| compound | space group | case | theory | E$_{vac}$ − E$_{VBM}$ [eV] | lab value |
|---|---|---|---|---|---|
| Ta3N5 | Cmcm | (110) surface, ending in 2 N over N, from the bulk band edges | HSE06 | 6.3 | Ta3N5 (orthorhombic, Cmcm): ionisation energy 6.2 eV (nanostructure, UPS) |